{"compound": "Al1 C2 Hf1", "space_group": "P4/mmm, no. 123", "system": "uniaxial [001] strain of -2.4%", "method": "DFT-PBEsol", "mean atomic volume [Å^3/atom]": 11.1}
{"compound": "TaRhAu2", "space_group": "P4/mmm", "system": "on the lattice of TaRhNi2", "method": "MS-PBEl", "DOS within ~0.2 eV of E_F [states/eV per atom]": 1.053, "average Fermi velocity [10⁵ m/s]": 2.747}
{"compound": "HfV4Mo3", "space_group": "P4/mmm", "method": "DFT-PBEsol", "incompressibility [GPa]": 205}
{"compound": "Bi2 Cu2 O2 S1 Se1", "space_group": "P4mm, no. 99", "system": "uniaxial [001] strain of +2.4%", "method": "r2SCAN+D4", "energy difference ΔE with respect to the unstrained lattice [meV per atom]": 2.053, "longitudinal stress in uniaxial tension (+) or compression (−) [GPa]": 1.806}
{"compound": "F6 K1 Na1 Si1", "space_group": "P312, no. 149", "experimental value": "F6 K1 Na1 Si1 (Pnma): volume = 13.94 Å³/atom (diffraction)", "method": "DFT-PBEsol", "mean atomic volume [Å^3/atom]": 15.3}
{"compound": "pyrochlore Lu2Zr2O7", "space_group": "Fd-3m", "method": "MACE-MPA-0 (machine-learned potential)", "v_L (polycrystal) [km s⁻¹]": 6.138, "polycrystalline transverse sound velocity [km s⁻¹]": 3.409, "elastic Debye temperature θ_D [K]": 481.0}
{"compound": "Br1 Cl5 K2 Mn1", "space_group": "I4mm, no. 107", "method": "MACE-MPA-0 (machine-learned potential)", "formation enthalpy [eV per atom]": -1.51}
{"compound": "Ta3C2S", "space_group": "P63/mmc", "method": "MACE-MPA-0 (machine-learned potential)", "frequency of the lowest Γ-point optical mode (negative values denote imaginary frequencies) [cm⁻¹]": 34.97}
{"compound": "Al1 As2 B3 P2", "space_group": "P3m1, no. 156", "method": "r2SCAN+D3(BJ)-ATM+SOC", "mean atomic volume [Å^3/atom]": 14.5}
{"compound": "Cs2Na3LiF6", "space_group": "C2", "method": "DFT (LDA)", "m_e* [m₀]": 0.50}
{"compound": "3R-CuAlO2", "experimental value": "electronic permittivity = 3.6 (single crystal, along c, refractive index from interference fringes)", "method": "r2SCAN+D4", "frequency of the lowest Γ-point optical mode (negative values denote imaginary frequencies) [cm⁻¹]": 156.9, "mean clamped-ion dielectric constant": 5.272, "zero-frequency electronic refractive index (directional average)": 2.296, "optical anisotropy Δn (n_e − n_o)": -0.365}
{"compound": "I6 La1 Rb1 Tl2", "space_group": "R3, no. 146", "method": "DFT-HSE06", "calculated lowest direct band-gap energy E_dir [eV]": 4.016}
{"compound": "Al2 Cd1 Se6 Zn2", "space_group": "P1, no. 1", "method": "r2SCAN+D4", "mean clamped-ion dielectric constant": 5.741, "zero-frequency electronic refractive index (directional average)": 2.396}
{"compound": "B2 N1 P1", "space_group": "I-42d, no. 122", "system": "-1.2% (001) biaxial strain", "method": "DFT-r2SCAN", "perpendicular strain ε_⊥ along the (001) normal [%]": 0.570}
{"compound": "Au2 Hg1 Sn1 Te4", "space_group": "I-42m, no. 121", "method": "MACE-MPA-0 (machine-learned potential)", "C44 [GPa]": 12.04, "ν (Hill average)": 0.392, "v_L (polycrystal) [km s⁻¹]": 2.631, "polycrystalline transverse sound velocity [km s⁻¹]": 1.109, "elastic Debye temperature θ_D [K]": 114.6}
{"compound": "Ba3 O9 Y4", "space_group": "R-3, no. 148", "experimental value": "Ba3 O9 Y4 (R3): band gap = 5.59 eV (powder, diffuse reflectance)", "method": "evGW0@r2SCAN", "calculated E_g [eV]": 4.99}
{"compound": "chalcopyrite CdGeP2", "space_group": "I-42d, no. 122", "system": "uniaxial [001] strain of -1%", "method": "DFT-HSE06", "remark": "without LO-TO splitting", "ω_max(Γ) [cm⁻¹]": 396}
{"compound": "C2 Mo3 N2 Nb1", "space_group": "P-3m1, no. 164", "method": "optB88-vdW", "DOS within ~0.2 eV of E_F [states/eV per atom]": 0.276}
{"compound": "Ag1 Cl6 Ir1 Rb2", "space_group": "P-3m1, no. 164", "method": "DFT-PBEsol", "C13 [GPa]": 4.35, "C33 [GPa]": 26.89, "C44 [GPa]": 1.70, "ν (Hill average)": 0.328, "v_L (polycrystal) [km s⁻¹]": 2.163, "polycrystalline transverse sound velocity [km s⁻¹]": 1.095}
{"compound": "O4 Sr1 W1", "space_group": "Cmc21, no. 36", "experimental value": "O4 Sr1 W1 (I41/a): formation enthalpy = -1639 kJ/mol (298 K, Barin's thermochemical tables)", "method": "DFT-PBEsol", "formation enthalpy [eV per atom]": -2.65}
{"compound": "La5 O9 Y1", "space_group": "P3m1, no. 156", "method": "PET-OMAD-S+D3(BJ) (machine-learned potential)", "remark": "doubtful: it relaxed to a cell whose proportions differ from the given one's by over 8%", "mean atomic volume [Å^3/atom]": 15.1}
{"compound": "B1 Ga2 P3", "space_group": "Cmc21, no. 36", "system": "uniaxial [010] strain of -0.75%", "method": "DFT-r2SCAN", "mean atomic volume [Å^3/atom]": 16.9}
{"compound": "BaB2HfO6", "space_group": "R-3", "method": "DFT-HSE06", "formation enthalpy [eV per atom]": -3.15}
{"compound": "As3 Be2 P1 Si2", "space_group": "C2, no. 5", "method": "DFT-HSE06", "formation enthalpy [eV per atom]": -0.34}